How well do first-principles methods describe CeCd3P3 (P63/mmc)?

Band gap. Calculations give 0.83 eV with r²SCAN and 1.15 eV with HSE. Experiment gives 0.75 eV (hexagonal ScAl3C3-type, powder, diffuse reflectance).